DFT results

When calcite-type manganese carbonate is calculated with LDA, the μ_spin(Mn) is 4.00 μB. In the lab, it shows an ordered moment of 5 μB (calcite, for Mn).

We ran GGA-PBE on scheelite-type calcium molybdate (space group I4₁/a, no. 88) (remark: without LO-TO splitting) and found that its top zone-centre optical mode is 863 cm⁻¹. Measurements on it find a highest zone-centre phonon of 880 cm⁻¹ (scheelite, powder, Raman).

When yttrium gallium garnet (space group Ia3̄d, no. 230) is calculated with revTPSS, the elastic stiffness coefficient c33 is 267 GPa, the elastic stiffness coefficient c44 is 85.3 GPa and the elastic stiffness coefficient c66 is 85.3 GPa. As measured, it has a C44 of 95.47 GPa (ultrasonic velocities).

When iridarsenite (iridium diarsenide) is calculated with vdW-DF-cx, the formation energy from the elements is -0.47 eV/atom.

When Os (space group P63/mmc) is calculated with AM05, the longitudinal sound speed is 6.02 km s⁻¹, the vT is 3.55 km s⁻¹ and the Debye temp. is 489 K. Experimentally, it has a longitudinal speed of sound of 5750 m/s (polycrystal, 293 K), a transverse speed of sound of 3340 m/s, or 3.34 km/s (hcp) and a Debye temperature of 500 K (compiled low-temperature limit).

We ran r²SCAN on rock-salt lithium hydride and found that its cohesive energy per atom is 2.43 eV/atom. Experimentally, it has a cohesive energy of 467.56 kJ/mol (standard enthalpy of atomisation at 298 K).

When niobium pentabromide (space group P1̄, no. 2) is calculated with PBE+D3, the length of lattice vector a is 6.505 Å, the cell length b is 7.086 Å, the lattice constant c is 9.631 Å, the angle between the b and c axes is 108.94 degrees, the β is 90.92 degrees and the angle between the a and b axes is 116.08 degrees.

When CdI2-type cobalt(II) bromide (at the r2SCAN+U+rVV10 geometry) is calculated with HISS, the theoretical electronic band gap is 4.47 eV. Experimentally, CoBr2 (P-3m1) has a band gap of 3.0 eV (film, 1 layer, scanning tunnelling spectroscopy).

We ran BLYP on BaCuTeF (space group P4/nmm, no. 129) and found that its formation energy from the elements is -2.00 eV/atom.

We ran PET-MAD (a learned potential that was trained on r²SCAN), at its own relaxed structure and not DFT's on phosphoric acid (space group P2₁/c, no. 14) and found that its average volume per atom is 10.0 A^3/atom. As measured, H3PO4 (P21/c) has a volume of 9.25 Å³/atom (295 K, diffraction).

We ran r²SCAN on SrSn₂Se₄ (space group Fdd2, no. 43) (remark: it relaxed far from the starting structure) and found that its formation energy from the elements is -0.96 eV/atom.

When DyNiSb (space group F-43m) is calculated with revPBE+D3 (remark: 4f levels left out), the theoretical electronic band gap is 0.35 eV. In experiments on it, the band gap is 0.13 eV (quoted experiment).

We ran HSE06+D3 on orthorhombic aluminum tungstate (remark: D3 may have made this false) and found that its theoretical electronic band gap is 6.26 eV.

We ran PET-OMat (a learned potential that was trained on PBE), at its own relaxed structure and not DFT's on MoPt2-type VPt₂ and found that its formation energy from the elements is -0.56 eV/atom. Experiment gives VPt2 (Immm) a formation enthalpy of -111.6 kJ/mol (direct synthesis calorimetry at 1473 K).

When tetragonal diiron boride (space group I4/mcm, no. 140) is calculated with r²SCAN, the formation energy from the elements is -0.25 eV/atom. In experiments on Fe2B (I4/mcm), the formation enthalpy is -66.9 kJ/mol (at 298 K).

We ran HSEsol on nickel oxide (space group Fm3̄m, no. 225) and found that its average volume per atom is 8.8 A^3/atom. Measurements on NiO (Fm-3m) find a volume of 9.12 Å³/atom (diffraction).